| compound | space group | functional | cell volume per atom [Å³/atom] | experimental value |
|---|---|---|---|---|
| monoclinic CuNiFeS₄ | C2/m, No. 12 | r2SCAN+rVV10 | 17.2 | - |
| cubic YMgCu₄ | F4̄3m, No. 216 | revTPSS | 15.1 | - |
| triclinic GaReI₆ | P1̄, No. 2 | r2SCAN+rVV10 | 38.3 | - |
| Ca2Mg4NiSe7 | R-3m | DFT (r2SCAN) | 21.4 | - |
| monoclinic Zn₂V₂O₇ (zinc pyrovanadate) | P2₁/c, No. 14 | DFT (r2SCAN) | 12.7 | Zn2V2O7 (C2/m): volume = 12.71 Å³/atom (diffraction) |
| monoclinic BiSbF | P2₁/c, No. 14 | r2SCAN+rVV10 | 24.7 | - |
| cubic MgIrZn₂ | Fm3̄m, No. 225 | DFT (r2SCAN) | 14.4 | - |
| monoclinic TlNiInI₆ | P2₁/c, No. 14 | r2SCAN+U | 46.2 | - |
| orthorhombic Ba₃MgMn₆Cu₂As₆Te₂ | Imm2, No. 44 | DFT (r2SCAN) | 23.6 | - |
| ZrRh2Pt5Al4 | I4/mmm | DFT (r2SCAN) | 14.6 | - |
| orthorhombic Zn₂InN | Pmm2, No. 25 | DFT (r2SCAN) | 14.9 | - |
| BiNbO4 | Pnna | DFT (r2SCAN) | 14.0 | volume = 13.83 Å³/atom (diffraction) |
| Cu5O4F | P6/mmm | DFT (r2SCAN) | 14.1 | - |
| tetragonal Cu₂TiO₄ | I4/mmm, No. 139 | DFT (r2SCAN) | 10.6 | - |
| trigonal Sc₂MgFeRh₂ | P3̄m1, No. 164 | DFT (PBEsol) | 15.3 | - |
| Zn2Nb2Se5 | Pca21 | r2SCAN+rVV10 | 22.2 | - |
| trigonal AlWO₅ | P3̄, No. 147 | r2SCAN+rVV10 | 10.8 | - |
| W4CrFePtCu | P-1 | DFT (r2SCAN) | 14.6 | - |
| monoclinic YV₆W | P2₁/m, No. 11 | DFT (r2SCAN) | 16.6 | - |
| tetragonal Zn₂TeS | P4̄m2, No. 115 | r2SCAN+rVV10 | 23.5 | - |
| trigonal AlSnTaO₆ | P312, No. 149 | r2SCAN+rVV10 | 10.5 | - |
| trigonal ScGaN₂ | P3m1, No. 156 | DFT (r2SCAN) | 11.4 | - |
| rhombohedral Mg₂Ta₇V₂Be₃₂C₂₆ | R3m, No. 160 | DFT (r2SCAN) | 8.2 | - |
| orthorhombic Hf₂Si₃Bi₂ | Pmmn, No. 59 | r2SCAN+rVV10 | 20.5 | - |